## BaSrHf₂O₆ (space group P4/mmm)
SevenNet-l3i5 (machine-learned potential) results
volume: 14.5 Å³ per atom

## HfZrS4 (space group P-3m1), at 1 GPa
DFT-LDA results
volume: 20.3 Å³ per atom

## ScZnInO$_4$ (space group R3m), +1% biaxial strain in the (0001) plane
GGA-PBEsol results
volume: 12.7 Å³ per atom

## ordered Hf$_{0.75}$Zr$_{0.25}$ (space group Pmm2)
PET-OMat-S (machine-learned potential) results
volume: 22.6 Å³ per atom

## Pd$_3$Ni$_3$In$_2$Sb$_2$ (space group Pmm2)
DFT-LDA results
volume: 16.7 Å³ per atom

## Ge2Sc2Te5 (space group P-3m1)
rVV10 results
volume: 29.8 Å³ per atom

## zinc-blende CdTe (space group F-43m)
DFT-LDA results
volume: 33.5 Å³ per atom
experiment: volume 34.01 Å³/atom (diffraction)

## iridium
GGA-PBEsol results
volume: 14.1 Å³ per atom
experiment: volume 14.15 Å³/atom (diffraction)

## InAlAsSb (space group Pmm2), -1% biaxial strain in the (001) plane
PET-MAD-S 1.6 (machine-learned potential) results
volume: 28.4 Å³ per atom

## FeCo$_7$ (space group P4/mmm), -1.5% uniaxial strain along [100]
EAM (force field) results
volume: 11.2 Å³ per atom

## Bi2AuCuS4 (space group Pm)
GGA-PBEsol results
volume: 22.3 Å³ per atom

## AuCuSn$_2$ (space group R3)
PET-OMAD-S (machine-learned potential) results
volume: 20.4 Å³ per atom

## HgTe (space group P3221)
GGA-PBEsol results
volume: 29.1 Å³ per atom
experiment: HgTe (F-43m): volume 33.70 Å³/atom (diffraction)

## ordered WGe$_{0.5}$Si$_{1.5}$ (space group Cm), +1% uniaxial strain along [001]
PET-MAD-S 1.6 (machine-learned potential) results
volume: 13.8 Å³ per atom

## rock-salt zirconium carbide
optB86b-vdW results
volume: 12.9 Å³ per atom
experiment: volume 12.98 Å³/atom (298 K, diffraction)

## marcasite-type ruthenium diphosphide (space group Pnnm), +3% biaxial strain in the (100) plane
CHGNet 0.3.0 (machine-learned potential) results
remark: doubtful: it relaxed to a cell whose proportions differ from the given one's by over 8%
volume: 15.2 Å³ per atom
experiment: unstrained RuP2 (Pnnm): volume 14.42 Å³/atom (diffraction)

## CdSn2ZnO4 (space group P4mm), at 3 GPa
SevenNet-0+D3(BJ) (machine-learned potential) results
volume: 14.4 Å³ per atom

## VW (space group Cmmm), -2% biaxial strain in the (001) plane
GGA-PBE results
volume: 14.5 Å³ per atom

## Al$_5$NP$_2$As$_2$ (space group R3m)
PET-OMAD-S (machine-learned potential) results
volume: 19.2 Å³ per atom

## hafnium silicate (space group Cmmm)
WC results
volume: 10.2 Å³ per atom
experiment: HfSiO4 (I41/amd): volume 10.73 Å³/atom (diffraction)

## RuIrPtNi (space group Pmmm)
GGA-PBEsol results
volume: 13.3 Å³ per atom

## AlB2-type zirconium diboride (space group P6/mmm), +2.4% uniaxial strain along [11-20]
GGA-PBE results
volume: 10.5 Å³ per atom
experiment: unstrained ZrB2 (P6/mmm): volume 10.18 Å³/atom (diffraction)

## NaLaHfTiO6 (space group F-43m)
MACE-MPA-0 (machine-learned potential) results
volume: 12.8 Å³ per atom

## ordered Ge$_{0.6}$Si$_{0.4}$ (space group R$\bar{3}$m), +1.2% biaxial strain in the (0001) plane
r2SCAN meta-GGA results
volume: 22.1 Å³ per atom